InGaN2 [R3m, no. 160], (0001) biaxial strain, ε = +2%
functional: hybrid DFT (HSE06)
calculated smallest direct gap: 1.178 eV
measured: In0.5Ga0.5N (alloy, wurtzite, P63mc): band gap = 1.75 eV (film, 295 K, optical absorption)